| crystal | symmetry | system | experiment | functional | remark | result |
|---|---|---|---|---|---|---|
| CuScS$_2$ | I-42d | - | CuScS2 (P3m1): volume 18.40 Å³/atom (diffraction) | MACE-MPA-0 (machine-learned potential) | - | V/N 21.5 Å^3/atom |
| CuAl$_4$ | C2/m | - | - | DFT (LDA) | - | calculated energy band gap 0.00 eV |
| HfRuGe | P-6m2 | - | - | DFT-r2SCAN | - | calculated energy band gap 0.00 eV |
| Ca$_3$Zn | P4/mmm | - | Ca3Zn (Re3B type, Cmcm): density 2.2 g/cm³ (X-ray density, X-ray diffraction) | DFT-r2SCAN | - | ρ$_{calc}$ 2.303 g/cm3; average distance from each atom to its closest neighbor 3.335 Å; a 3.776 Å; unit-cell edge length c 9.388 Å; average distance between Ca and its 12 nearest neighbours 3.709 Å |
| Fe$_2$Pt$_2$NiAuCu$_2$ | P-4m2 | 2 + 2 superlattice | - | SevenNet-l3i5 (machine-learned potential) | - | ΔH$_f$ -0.13 eV per atom |
| LaFePdSb$_2$ | P4/nmm | - | - | DFT-r2SCAN | - | ΔH$_f$ -0.60 eV per atom |
| Li$_2$TaNbFe$_2$Sn$_2$ | Pmn2$_1$ | 2 + 2 superlattice | - | MACE-MPA-0 (machine-learned potential) | - | ΔH$_f$ -0.18 eV per atom |
| Hg$_4$SrBiAs | R3m | 1 + 1 superlattice | - | DFT (LDA) | - | DOS within ~0.4 eV of E$_F$ 0.361 states/eV per atom |
| ordered Hf0.5Ti0.5CoPdIn | P4/nmm, tetragonal | periodic 2/2 multilayer | - | DFT-r2SCAN | - | DOS within ~0.4 eV of E$_F$ 0.500 states/eV per atom; spin polarization near the Fermi level 6.96 %; maximum atom-resolved spin moment 1.286 μB |
| Cu6SiGe | P21/m | 2 + 2 superlattice | - | DFT-r2SCAN | - | ρ$_{calc}$ 8.318 g/cm3; average distance from each atom to its closest neighbor 2.514 Å; a 4.491 Å; unit-cell parameter b 5.183 Å; unit-cell edge length c 8.268 Å; angle β between the conventional lattice vectors a and c 90.00 deg |
| WIr$_2$ | C2/m | - | - | DFT-HSE06 | - | ΔH$_f$ -0.24 eV per atom |
| LiIr$_2$Sn$_2$ | Pmmn | - | - | MACE-MPA-0 (machine-learned potential) | - | elastic-constant Debye temperature T$_D$ 234.1 K |
| zinc tin trioxide (ZnSnO$_3$) | - | two-dimensional structure, two layers, parallel, O over Zn | - | r2SCAN+D3(BJ) | - | a 3.254 Å; average distance from each atom to its closest neighbor 2.017 Å; vertical distance between the top and bottom atoms 11.14 Å; centre-to-centre interlayer spacing 6.820 Å |
| ordered Ta$_{0.5}$Nb$_{0.5}$N | Pmma | 3 + 3 superlattice | - | DFT-HSE06 | - | calculated energy band gap 0.00 eV |
| Nb2NiPt | P2/m | 2 + 2 superlattice | - | DFT-r2SCAN | - | ΔH$_f$ -0.39 eV per atom |
| MgTaPtAu | P4mm | 3 + 3 superlattice | - | OFR2 | - | ΔH$_f$ -0.51 eV per atom |
| ordered Ta$_{1.5}$Nb$_{1.5}$Te | R-3 | 2 + 2 superlattice | - | DFT-r2SCAN | - | V/N 18.3 Å^3/atom |
| L12 TiRh$_3$ | - | - | - | PBEsol+DMFT | - | largest lasting magnetic moment of any d shell in the paramagnetic regime 0.079 μB; largest instantaneous d-electron local moment 1.555 μB; quasiparticle mass renormalization 1.145 |
| MoWPt$_4$Co$_2$ | Amm2 | 1 + 1 superlattice | - | DFT-r2SCAN | - | DOS within ~0.4 eV of E$_F$ 0.869 states/eV per atom; spin polarization near the Fermi level -13.29 %; maximum atom-resolved spin moment 1.675 μB |
| ordered InSe$_{0.5}$S$_{0.5}$ | Pmn2$_1$ | 2 + 2 superlattice | - | r2SCANh | - | calculated energy band gap 1.99 eV |
| TlAgSe | P4/nmm | - | TlAgSe (Pnma): volume 25.11 Å³/atom (diffraction) | DFT-PBEsol | - | V/N 24.3 Å^3/atom |
| K$_2$CAs$_2$ | C2/m | - | - | PET-OMAD-S (machine-learned potential) | - | ΔH$_f$ 0.09 eV per atom |
| Ba2PtCuBi2 | P-6m2 | - | - | DFT-PBEsol | - | V/N 30.2 Å^3/atom |
| SnZnS$_2$ | - | two-dimensional structure, two layers, parallel, S over a hollow | - | rVV10 | doubtful | E$_{vac}$ − E$_F$ 3.42 eV |